{"formula": "TlSrVO₄", "sg": "P2₁2₁2₁, #19", "xc": "r2SCAN", "average volume per atom [Å³ per atom]": 15.9, "expt.": "volume 15.83 Å³/atom (diffraction)"}
{"formula": "Ca₂ScO₃", "sg": "I4/mmm, #139", "xc": "r2SCAN", "ρ [g/cc]": 3.77, "energy above the convex hull of competing phases [meV atom⁻¹]": 98, "cohesive energy of the solid [eV atom⁻¹]": 5.91, "total DOS at the Fermi energy [per eV per atom]": 0.24}
{"formula": "LiAcMo₆Se₆S₂", "sg": "P1̄, #2", "case": "neutral selenium vacancy", "xc": "r²SCAN+rVV10", "vacancy-induced Δμ_tot [Bohr magnetons]": 0.00}
{"formula": "spinel Li₂MgMn₃O₈", "xc": "r2SCAN", "shear modulus [GPa]": 79, "E [GPa]": 198}
{"formula": "KV2O5", "sg": "C2/m", "xc": "r2SCAN", "E_form [eV atom⁻¹]": -2.57}
{"formula": "Y2WC2", "sg": "C2/c", "case": "interstitial He", "xc": "r2SCAN", "remark": "in a cell of 20 atoms", "binding energy of an extra helium atom to the host lattice [eV]": -1.82, "partial atomic volume of a single added He atom [Å³]": 5.2}
{"formula": "AsP₃", "sg": "P2₁/m, #11", "xc": "r²SCAN+rVV10", "E_form [eV atom⁻¹]": 0.03}
{"formula": "rhombohedral molybdenum diboride", "case": "(101̄4) slab", "xc": "r2SCAN", "surface energy [J m-2]": 2.40}